Formula; Space group; Case; Method; Remark; Result; measured
MgAu4; I4/m; -; r²SCAN; -; D(EF) with spin-orbit interaction 0.28 per eV per atom; -
Ho2Mo3Si4; P2_1/c, monoclinic; -; r²SCAN; -; "nearest-neighbour Si–Si distance 2.50 Å; shortest Mo–Si distance 2.52 Å; shortest Ho–Si distance 2.79 Å"; -
NbPt8Al2; C2/m, monoclinic; -; r²SCAN; -; cell volume per atom 15.2 A^3/atom; -
La5Cu2Al; I4/mcm, tetragonal; -; r²SCAN; -; Fermi-level density of states 1.07 per eV per atom; -
C22H24Cl2N2O4; P-1, triclinic; -; r2SCAN+rVV10; -; mh at 12° to [001] 41 m_e; -
La8PtSn2; C2/m; -; r²SCAN; -; "imaginary part of the dielectric constant due to interband transitions at 0.5 eV 75; imaginary part of the dielectric constant due to interband transitions at 0.75 eV 53; imaginary part of the dielectric constant due to interband transitions at 1 eV 41; imaginary part of the dielectric constant due to interband transitions at 1.25 eV 33; imaginary part of the dielectric constant due to interband transitions at 1.5 eV 27; imaginary part of the dielectric constant due to interband transitions at 2 eV 19"; -
VOF; P2_1, monoclinic; -; r2SCAN+U; -; "second-order elastic constant C44 69.7 GPa; second-order elastic constant C55 72.0 GPa; second-order elastic constant C66 130 GPa; second-order elastic constant C15 1.4 GPa; second-order elastic constant C25 1.1 GPa; second-order elastic constant C35 0.1 GPa"; -
Ba2InO4; I4/mmm, tetragonal; -; r²SCAN; -; "d ln μ/d ln V of the magnetic moment μ 0.20; incompressibility K 98.6 GPa"; -
RbPuF4; Pnma, orthorhombic; -; r2SCAN+U; -; cell volume per atom 16.3 A^3/atom; -
Ca4AlP; P2/c, monoclinic; -; r²SCAN; -; "shortest Ca–P distance 2.82 Å; shortest Ca–Al distance 3.17 Å"; -
LaRhGa2; P2_1/m, monoclinic; -; r²SCAN; -; (ρλ)_max (worst transport axis) 18.0 ×10⁻¹⁶ Ω m²; -
CrNbF6; P-1, triclinic; -; r2SCAN+U; -; "mean local plus induced spin moment per Cr atom 4 μB; mean local plus induced spin moment per Nb atom 1 μB"; -
CaBrCl; P3m1, trigonal; -; HSE06; -; "calculated Eg (direct) 6.31 eV; calculated SOC-corrected band gap 6.13 eV"; -
MnRh4Sn2; R-3m, rhombohedral; -; r²SCAN; -; "electron occupation of the 3d subshell per manganese atom 5.5; centre of gravity of the occupied Mn 3d states with respect to the Fermi energy -2.86 eV; electron occupation of the 4d subshell per rhodium atom 8.5; centre of gravity of the occupied Rh 4d states with respect to the Fermi energy -2.29 eV; electron occupation of the 5s subshell per tin atom 1.3; centre of gravity of the occupied Sn 5s states with respect to the Fermi energy -8.21 eV"; -
Y6Ni2Te; Immm, orthorhombic; -; r²SCAN; -; "nearest-neighbour Ni–Ni distance 2.57 Å; shortest Y–Ni distance 2.70 Å; shortest Y–Te distance 3.04 Å"; -
Y6AlBi2; P-62m, hexagonal; -; r2SCAN+rVV10; -; "shortest Y–Al distance 2.99 Å; shortest Y–Bi distance 3.18 Å"; -
CaPdGeO5; C2/c; -; r²SCAN; elastically unstable; second-order elastic constant C46 47.5 GPa; -
Mg3Ga2S6; R3; -; r2SCAN with spin–orbit coupling; -; "spin splitting of the valence band 4 meV; energy separation of the spin-split conduction bands 0.00 meV"; -
CH3NH3SnI3; Pm; -; HSE06; -; "calculated Eg (direct) 0.79 eV; calculated SOC-corrected band gap 0.44 eV; calculated direct gap Eg,dir with spin-orbit coupling included 0.44 eV"; -
C10H16O10Zn; P-1, triclinic; -; r2SCAN+rVV10; -; cell volume per atom 8.4 A^3/atom; volume 9.01 Å³/atom (293 K, diffraction)
K2AgTaS4; Fddd, orthorhombic; -; r2SCAN+rVV10; -; theoretical density 3.81 g/cm³; -
Y4Ir2Au; R-3m, rhombohedral; -; r²SCAN; -; "L* value 75; CIELAB red-green coordinate a* 2; b* value 9; C*ab 9"; -
ScHfGaGe3; Amm2, orthorhombic; -; r²SCAN; -; "imaginary part of the dielectric constant due to interband transitions at 3 eV 19; imaginary part of the dielectric constant due to interband transitions at 5 eV 12"; -
SrIrPtAl5; Imm2; 193Ir Mössbauer spectrum; r²SCAN; -; isomeric shift of iridium referred to Ir metal 1.20 mm/s; -